{"compound": "bcc Fe", "space_group": "Im-3m", "method": "DFT (PBE)", "volume [Å³/atom]": 11.3, "experiment": "volume 11.78 Å³/atom (298 K, diffraction)"}
{"compound": "ilmenite LiNbO3", "method": "HSE06@PBE", "computed band gap [eV]": 5.84, "experiment": "LiNbO3 (trigonal, R3c): band gap 4.2 eV (single crystal)"}